DFT results

Bi2 Na3 O6 [P2/c]; HSE06; theoretical bandgap 0.17 eV
Mg1 Te4 Y2 [R-3m]; r2SCAN+rVV10; theoretical bandgap 1.53 eV
As1 In1 Mg1 [P21/m]; HSE06; theoretical bandgap 0.00 eV
Ba4 Mg1 O12 Te2 Zn1 [R-3m]; HSE06; theoretical bandgap 3.28 eV
Cu1 Ga1 O4 Tl1 [P21/m]; HSE06; theoretical bandgap 1.37 eV
Hf7Zr8WO32 [I-42m]; HSE06; theoretical bandgap 2.82 eV
La2RhTaO7 [Imma]; HSE06; theoretical bandgap 2.07 eV
C1 Sb2 Zr2 [P63/mmc]; r2SCAN; theoretical bandgap 0.00 eV
As2 Ba2 Cd1 [Cmc21]; DD-RSH-CAM with spin-orbit coupling; theoretical bandgap 1.11 eV
Ca1 O1; DD-r2SCANH; theoretical bandgap 6.73 eV [experiment: band gap = 7.03 eV]
Mg1 Rb1 Sb1 [P4/nmm]; HSE06; theoretical bandgap 1.64 eV
Ge1 Si1 Te3 [P-31m]; HSE06; theoretical bandgap 0.00 eV
Cu2S [Cmcm]; HSE06; theoretical bandgap 0.59 eV [experiment: Cu2S (P21/c): band gap = 1.2 eV (indirect)]
Mg5Zn2O7 [R-3m]; DD-r2SCANH with spin-orbit coupling; theoretical bandgap 6.75 eV
wurtzite BeTe [P63mc]; r2SCAN+rVV10; theoretical bandgap 2.51 eV [experiment: BeTe (F-43m): band gap = 2.8 eV]
Ag12PbMg5Ge6Se24 [C2]; HSEsol; theoretical bandgap 1.17 eV
Sb2 Te3 [C2/m]; HSE06; theoretical bandgap 0.39 eV [experiment: Sb2 Te3 (layered quintuple-layer structure, R-3m): band gap = 0.2 eV (scanning tunneling spectroscopy)]
Co3Ni2Cu [P4/mmm]; r2SCAN; theoretical bandgap 0.00 eV
Ag1 Mg3 O12 P3 Pd1 [C2/c], start: HSE06; G0W0 from HSE06 with spin-orbit coupling; theoretical bandgap 4.61 eV
Ca15MgBi8I8 [Pc]; HSE06; theoretical bandgap 1.60 eV
Ge1 Rb4 Si2 Sn1 [I-4]; HSE06; theoretical bandgap 1.57 eV
CsKSe2 [Pmmn]; HSE06; theoretical bandgap 2.13 eV
Cl6 Lu1 Tm1 [C2/c]; HSE06 (remark: 4f levels left out); theoretical bandgap 6.36 eV
SrLa12Sn2TcO24 [R3]; HSE06; theoretical bandgap 2.75 eV
Hf2 Rb1 Sc1 Se6 [P-31m]; r2SCAN+rVV10; theoretical bandgap 1.24 eV
Ti3Si4Se [I-4m2]; r2SCAN; theoretical bandgap 0.00 eV
Al4 As11 In8 Sb1 [P1]; r2SCAN+rVV10; theoretical bandgap 0.83 eV
VRh [P4/mmm]; r2SCAN; theoretical bandgap 0.00 eV
Pd13 Rh2 Y5 [P4/mmm]; r2SCAN; theoretical bandgap 0.00 eV
Ag1 Rb1 S3 Zr1 [Cmcm]; DD-RSH-CAM with spin-orbit coupling; theoretical bandgap 2.05 eV
SrCaGe [Pnma]; HSE06; theoretical bandgap 0.85 eV
Mo1 Te4 W2 [P-1]; r2SCAN+rVV10; theoretical bandgap 0.00 eV